Calculated properties

* thallium gallium diselenide in I4/mcm, tetragonal: SevenNet-0 (machine-learned potential) volume 28 Å³ per atom [measured: volume = 26.01 Å³/atom (diffraction)]
* gallium phosphide, Pd atom occupying a Ga lattice site, 1 in 27: r2SCAN (remark: doubtful: the moment doesn't fit the electron count, so bands are partly filled on this k-mesh) net spin moment of the cell 1.25 μB, largest spin moment on one atom 0.296 μB
* ordered Hf0.5Ti0.5S2 in P21, monoclinic, (100) facet, 11.6 Å film: GW (G0W0@r2SCAN) calculated smallest direct gap 1.672 eV
* Sc2Te3 in R-3: PBEsol volume 29 Å³ per atom [measured: Sc2Te3 (Fddd): volume = 29.41 Å³/atom (298 K, diffraction)]
* ordered Sc0.4In0.2Al0.4N in Imm2, orthorhombic, (010) facet, 4.4 Å film: r2SCAN+D3(BJ)-ATM electron affinity 2.1 eV
* Fe4Ru8MgInGa2 in I4/mmm, tetragonal: MACE-MPA-0 (machine-learned potential) bulk modulus 200 GPa
* SnSi3C in Imm2, orthorhombic, (010) facet, 7.5 Å film: HSE06 calculated band gap 0.0 eV
* Rh2O3(II)-type gallium oxide, (010) facet, 7.5 Å film: HSE06 calculated band gap 2.7 eV [measured: bulk Ga2O3 (β, C2/m): optical gap = 4.55 eV (single crystal, (010) face, UV transmission)]
* two-layer pseudowollastonite (calcium metasilicate), Cr atom occupying a Si lattice site (site 2 of 2), 1 in 6: PBEsol (remark: doubtful: two programs disagree under PBEsol) largest spin moment on one atom 1.490 μB
* GdIr2Si2 in I4/mmm, tetragonal, Zn atom occupying a Si lattice site, 1 in 10: PET-OMat-S (machine-learned potential) (remark: not the ground state) substitution energy 1.4 eV
* post-perovskite MgGeO3 in Cmcm, Au substituting for Ge, 1 in 6: vdW-DF-C09 (remark: doubtful: the moment doesn't fit the electron count, so bands are partly filled on this k-mesh) net spin moment of the cell 0.875 μB, largest spin moment on one atom 0.329 μB
* LaGa6Al in P4/mmm, Hg substituting for Ga (next to 2 Al and 3 Ga), 1 in 24: WC (remark: doubtful: it includes the strain energy of another functional's geometry) substitution energy -0.6 eV
* MgHf2Ga9 in P4/mmm, tetragonal, Ti atom occupying a Hf lattice site, 1 in 8: HSE06 (remark: doubtful: it includes the strain energy of another functional's geometry) substitution energy 0.3 eV
* TaMo3S6Se2 in P-6m2, hexagonal: LDA density of states within about 0.4 eV of the Fermi level 0.216 states/eV per atom
* AuCuSi in F-43m, neutral O interstitial, 24-atom cell, from the pure elements: SevenNet-0 (machine-learned potential) defect formation energy -0.8 eV
* BaAu8Zn4 in C2/m, monoclinic, Pt atom occupying an Au lattice site (14-fold site), 1 in 16: r2SCAN density of states within about 0.4 eV of the Fermi level 0.275 states/eV per atom
* TiCoAl4 in Amm2, orthorhombic, neutral Al on the Co site, 36-atom cell, from the pure elements: r2SCAN defect formation energy 0.5 eV
* Fr2MoOCl5 in I4mm, tetragonal, (100) facet, 14.5 Å film: HSE06 ionization potential 6.7 eV
* Ga3Al2BAs6 in Cm, monoclinic: HSE06 calculated band gap 1.1 eV
* Hf2TaSe3Te3 in P3m1, trigonal, neutral vacant Hf site (next to 6 Te), 36-atom cell, from the pure elements: rVV10 defect formation energy 3.6 eV
* 1T-niobium disulfide in P-3m1, trigonal, Bi atom occupying a S lattice site, 1 in 18: HSE06+D3(BJ) density of states within about 0.4 eV of the Fermi level 0.357 states/eV per atom
* TaVSi in P4/nmm, tetragonal: r2SCAN energy of formation -0.6 eV per atom
* CaSc2In9 in P4/mmm, tetragonal, neutral Ca on the Sc site, 24-atom cell, from the pure elements: HSE06 (remark: doubtful: it includes the strain energy of another functional's geometry) defect formation energy 0.2 eV
* ordered PtSSe0.25Te0.75 in Cm, monoclinic, P atom occupying a S lattice site (site 1 of 3), 1 in 12: vdW-DF3-opt1 (remark: doubtful: it includes the strain energy of another functional's geometry) substitution energy 0.2 eV